First-principles data

According to DFT-PBEsol, tetragonal SrTiO3 in I4/mcm has a density of 5.152 g/cm3, a mean nearest-neighbor separation of 2.089 Å, a unit-cell parameter a of 5.499 Å, a cell parameter along the c axis of 7.824 Å and a shortest interatomic distance involving Ti of 1.953 Å. Experiment gives it a = 5.511, c = 7.796 Å (diffraction). Experiment gives SrTiO3 (perovskite, cubic, Pm-3m) a density of 5.116 g/cm³ (298 K, X-ray).
At the DFT-PBE level, ordered Na1.5Li1.5Sb in No. 156 (on the lattice of Na3Li3As2) shows a directionally averaged hole effective mass (harmonic mean) of 0.403 m₀.
According to SevenNet-0 (machine-learned potential), In3B2AlSb6 in No. 21 (remark: doubtful: it relaxed to a cell whose proportions differ from the given one's by over 8%) has a bulk modulus K of 47 GPa.
At the PBE+D3 level, Al2Ga2PAs3 in Cm (remark: doubtful: it includes the strain energy of another functional's geometry) shows a formation energy of -0.43 eV per atom.
According to PBE+D3(BJ), ordered GaTe0.5Se0.5 in No. 160 has a lowest optical-branch frequency at the BZ center (negative for an imaginary mode) of 23.02 1/cm.
According to MACE-MPA-0 (machine-learned potential), HfW5CN5 in P3m1 has a G_H of 170.6 GPa, a VRH Young's modulus of 448.8 GPa, a single-crystal elastic constant C11 of 597.9 GPa, a single-crystal elastic constant C12 of 309.8 GPa, a single-crystal elastic constant C13 of 265.5 GPa and a single-crystal elastic constant C33 of 778.8 GPa.
At the r2SCAN+rVV10 level, AlTaCl8 in P2 (remark: doubtful) shows an electron band mass of 4.28 m₀.
At the rigid-ion Morse (force field) level, ordered Mg0.4Zn0.6O in No. 160 shows a V/N of 11.8 Å3/atom.
At the rev-vdW-DF2 level, ordered W0.75Mo0.25Se2 in No. 187 shows a V/N of 20.6 Å3/atom.
According to DFT-PBEsol, Hf2Ti3VN6 in No. 8 (+1% uniaxial strain along [001]) has a maximum distance from Hf to its first-shell neighbors of 2.242 Å and a mean transverse strain ε_trans of -0.241 %.
According to PBE+U, CoTlFeO4 in No. 62 has a formation energy of -1.28 eV per atom.
According to DFT-PBEsol, HgPbBi2 in No. 123 has a V/N of 28.5 Å3/atom.
According to DFT (r2SCAN), SnGeSi2O8 in No. 5 (-0.8% uniaxial strain along [100]) has a maximum distance from Si to its first-shell neighbors of 1.627 Å.
At the MEAM (force field) level, wurtzite aluminum nitride (+1.12% shear strain between [1-100] and [0001]) shows an E(ε) − E(0) of 0.282 meV per atom and a shear stress τ of 0.775 GPa.
At the rVV10 level, HfPtSi in No. 216 shows a V/N of 19.4 Å3/atom. In the lab, HfPtSi (Pnma) shows a volume of 15.91 Å³/atom (diffraction).
According to DFT-PBEsol, Bi2ScFeO6 in No. 146 (+2% biaxial strain in the (11-20) plane) has a largest local spin magnetic moment μ_spin of 3.938 μ_B, an E(ε) − E(0) of 4.436 meV per atom and an average in-plane normal stress (+ tensile, − compressive) of 2.914 GPa.
At the SevenNet-0 (machine-learned potential) level, Hf6TiC7 in No. 166 shows a lowest optical-branch frequency at the BZ center (negative for an imaginary mode) of 58.55 1/cm.
According to PW91+U, Sr2CoTeO6 in No. 87 (remark: doubtful: the run may have ended in a false, metastable or unconverged electronic or spin state) has a DOS near E_F (about ±0.2 eV) of 0.449 states/eV per atom and a spin polarisation in the vicinity of the Fermi level of -99.99 %.
According to DFT (r2SCAN), InAlO3 in No. 146 (remark: doubtful: it includes the strain energy of another functional's geometry) has a formation energy of -2.47 eV per atom.
According to CHGNet 0.3.0 (machine-learned potential), CsCl-type LaHg in Pm-3m (+1.5% biaxial strain in the (001) plane) has an E(ε) − E(0) of 0.206 meV per atom and an average in-plane normal stress (+ tensile, − compressive) of 0.144 GPa.
At the DFT-PBEsol level, TiVSi2 in No. 166 (on the lattice of TiTaSi2) shows a DOS near E_F (about ±0.2 eV) of 0.771 states/eV per atom, a mean Fermi velocity ⟨v_F⟩ of 2.550 10⁵ m/s, a direction-averaged Drude plasma frequency of 2.994 eV, an intraband plasma frequency ω_p (E ∥ ab) of 3.237 eV, a Drude plasma frequency for light polarized along c of 2.435 eV and a mean ρ_0 × λ over crystal directions of 14.99 10⁻¹⁶ Ω m².
According to DFT (LDA), TaHf4C2N3 in No. 166 (+0.8% biaxial strain in the (0001) plane) has a V/N of 11.3 Å3/atom.
According to DFT-PBE, B2 W0.5Mo0.5 has a formation energy of -0.01 eV per atom.
According to DFT (r2SCAN), Pd2TeSeS2 in P21 has a DOS near E_F (about ±0.4 eV) of 0.133 states/eV per atom.